{"formula": "gadolinium zinc germanide GdZn2Ge2", "sg": "I4/mmm, No. 139", "xc": "PET-OMat-S (machine-learned potential)", "K_0 [GPa]": 65}
{"formula": "CsPtO6I", "sg": "P312, No. 149", "xc": "MACE-MPA-0 (machine-learned potential)", "remark": "without LO-TO splitting", "maximum zone-center phonon frequency (no LO-TO splitting) [cm^-1]": 591}
{"formula": "intermetallic Ti2Co", "sg": "I4/mmm, No. 139", "case": "-1.2% uniaxial deformation along [110]", "experimental value": "unstrained Ti2Co (Fd-3m): volume 12.70 Å³/atom (diffraction)", "xc": "HSE03", "volume per atom [Å³/atom]": 14.7}
{"formula": "Cd3HgTe4", "sg": "Fmm2", "case": "+1.5% uniaxial strain along [110]", "experimental value": "Cd0.75Hg0.25Te (alloy, F-43m): optical gap 1.03 eV (film, electrodeposited, annealed at 300 C, optical absorption)", "xc": "evGW0@r2SCAN", "theoretical band-gap energy [eV]": 1.05}
{"formula": "ordered K0.2Na0.8Cl", "sg": "Immm, No. 71", "xc": "r²SCAN", "heat of formation [eV atom⁻¹]": -2.10}
{"formula": "barium lead telluride BaPb2Te3", "sg": "P-3m1, No. 164", "case": "biaxially strained by -1% in the (0001) plane", "xc": "GGA-PBEsol", "volume per atom [Å³/atom]": 35.8}
{"formula": "thulium thallium telluride TmTlTe2", "sg": "R-3m, No. 166", "xc": "LDA", "remark": "not the ground state", "total magnetic moment per atom [μ_B/atom]": 0.39}
{"formula": "strontium magnesium chloride Sr2MgCl6", "sg": "C2/m, No. 12", "xc": "DD-r2SCANH", "theoretical band-gap energy [eV]": 7.29}
{"formula": "FeV2TeSe5", "sg": "Cm, No. 8", "case": "using the FeV2TeS5 cell parameters", "xc": "vdW-DF2", "total magnetic moment per atom [μ_B/atom]": 0.21}
{"formula": "magnesium zinc oxide MgZn2O3", "sg": "P-3m1, No. 164", "case": "+1.6% biaxial strain parallel to (0001), zero out-of-plane strain", "xc": "r²SCAN", "strain energy [meV atom⁻¹]": 6.334, "average in-plane stress (tensile positive) [GPa]": 6.519}
{"formula": "Mo6MnFeAl4C4", "sg": "Cm, No. 8", "case": "+0.8% uniaxial deformation along [010]", "xc": "HSE", "total magnetic moment per atom [μ_B/atom]": 0.19}
{"formula": "ordered LaCuAl0.5Ga2.5", "sg": "Amm2, No. 38", "case": "-2.4% uniaxial deformation along [001]", "xc": "HISS+SOC", "N(E) within ~0.2 eV of E_F [states/eV per atom]": 0.309}
{"formula": "CsHAs2MoO9", "sg": "P2_1/c, No. 14", "xc": "r²SCAN", "remark": "doubtful: two programs disagree under PBEsol", "theoretical direct gap E_g,dir [eV]": 3.574}
{"formula": "SrH4O2Br2", "sg": "C2/m, No. 12", "xc": "HSE", "theoretical direct gap E_g,dir [eV]": 6.177}
{"formula": "AgCr4MnSe8", "sg": "F-43m", "xc": "v2-sregTM", "total magnetic moment per atom [μ_B/atom]": 1.14}
{"formula": "ordered YAs0.5Sb0.5", "sg": "P3m1, No. 156", "case": "at p = 6 GPa", "xc": "N12-SX", "N(E) within ~0.2 eV of E_F [states/eV per atom]": 0.126}
{"formula": "intermetallic Ru2AgNiAl4", "sg": "P4mm, No. 99", "xc": "r²SCAN", "volume per atom [Å³/atom]": 13.6}
{"formula": "Co2AlSn2", "sg": "P-3m1", "xc": "HSE", "volume per atom [Å³/atom]": 15.5}
{"formula": "potassium barium tin iodide K2BaSnI6", "sg": "R3, No. 146", "case": "at p = 2 GPa", "xc": "r²SCAN", "volume per atom [Å³/atom]": 43.7}
{"formula": "B2Al3InN6", "sg": "P1", "xc": "GGA-PBEsol", "calculated density [g cm⁻³]": 4.433, "⟨d_NN⟩ [Å]": 1.703, "cell parameter a [Å]": 5.120, "cell parameter along the b axis [Å]": 5.150, "length of lattice vector c [Å]": 5.193, "⟨d_NN⟩ (B site, 4-fold coordination) [Å]": 1.631}
{"formula": "CuPTe3", "sg": "P4_2/mnm, No. 136", "xc": "r²SCAN", "N(E) within ~0.4 eV of E_F [states/eV per atom]": 0.482}
{"formula": "Ca3In3Si2TaO14", "sg": "P321, No. 150", "xc": "MACE-MPA-0 (machine-learned potential)", "heat of formation [eV atom⁻¹]": -2.67}
{"formula": "sodium bismuth tin oxide NaBiSn2O6", "sg": "Cmm2, No. 35", "xc": "mBJ", "conduction-band effective mass [m₀]": 0.37}
{"formula": "intermetallic BaCaBi", "sg": "P4/nmm, No. 129", "xc": "HSE", "theoretical band-gap energy [eV]": 0.00}